{"compound": "C2 Hf3 N2 Ti1", "space_group": "P4mm", "method": "SCAN", "volume [A^3/atom]": 11.4}
{"compound": "B1 Cu2 In1 Se2 Te2", "space_group": "P1", "method": "HSEsol", "volume [A^3/atom]": 22.5}
{"compound": "HfSiC2", "space_group": "P63mc", "method": "LDA", "volume [A^3/atom]": 12.7}
{"compound": "Ga1 In1 S2", "space_group": "P2₁/m", "method": "HSE06", "volume [A^3/atom]": 29.1}
{"compound": "Al1 Fe3 Ge2", "space_group": "Cmmm", "method": "SevenNet-l3i5 (machine-learned potential)", "volume [A^3/atom]": 14.6}
{"compound": "Al1 Fe1", "space_group": "Imma", "system": "at 2 gigapascals", "method": "HSE06", "remark": "doubtful: it relaxed to a cell whose proportions differ from the given one's by over 8%", "volume [A^3/atom]": 13.1, "measured": "Al1 Fe1 (Pm-3m) at ambient pressure: volume = 12.32 Å³/atom (diffraction)"}
{"compound": "Cd4 S7 Se1 Zn4", "space_group": "P3m1", "method": "r2SCAN+SOC", "volume [A^3/atom]": 22.7}
{"compound": "Ge2 Pt1", "space_group": "Pnnm", "method": "LDA", "volume [A^3/atom]": 17.0, "measured": "volume = 17.39 Å³/atom (diffraction)"}
{"compound": "Au1 Mg1 Sb1", "space_group": "F4̄3m", "method": "r²SCAN", "volume [A^3/atom]": 22.7}
{"compound": "La1 S2 Y1", "space_group": "P4/mmm", "method": "HSE06", "volume [A^3/atom]": 23.1}
{"compound": "In1 N1 Sn2", "space_group": "R3̄m", "method": "r²SCAN", "volume [A^3/atom]": 20.8}
{"compound": "Hg3CdSe2Te2", "space_group": "Pmm2", "method": "PBEsol", "volume [A^3/atom]": 31.5}